Calculated properties

| crystal | space group | functional | calculated band gap [eV] | observed |
|---|---|---|---|---|
| orthorhombic BaRhIn₂ | Cmcm | r2SCAN+rVV10 | 0.00 | - |
| orthorhombic Y₃Os₈B₆ | Fmmm | r2SCAN+rVV10 | 0.00 | band gap 0 eV (a metal, no gap) |
| InP | - | HSE06+D3 | 1.59 | band gap 1.34 eV (zincblende, 300 K, direct) |
| tetragonal Ca₁₅CoS₁₆ | I4/mmm | HSE06 | 2.84 | - |
| cubic Zn₁₆SeS₁₅ | I4̄3m | HSE06 | 3.29 | - |
| monoclinic YTa₃O₉ | P2₁/m | GW (G0W0 from r2SCAN) | 5.22 | - |
| Ga27As26Se | F-43m | r²SCAN | 0.00 | - |
| monoclinic Zr₂ON₂ | C2/m | HSE06 | 2.89 | - |
| RuSi31 | I-43m | HSE06 | 1.23 | - |
| cubic Ga₂₇As₂₆N | F4̄3m | HSE06 | 0.57 | - |
| trigonal BaAlGeH | P3m1 | r2SCAN+rVV10 | 1.00 | - |
| cubic Ca₁₅MnS₁₆ | Im3̄m | HSE06 | 3.26 | - |
| tetragonal ThMg₂Sn₂ | P4/mmm | r²SCAN | 0.00 | - |
| inverse perovskite Ba3PbO | Pm-3m | r2SCAN+rVV10 | 0.00 | - |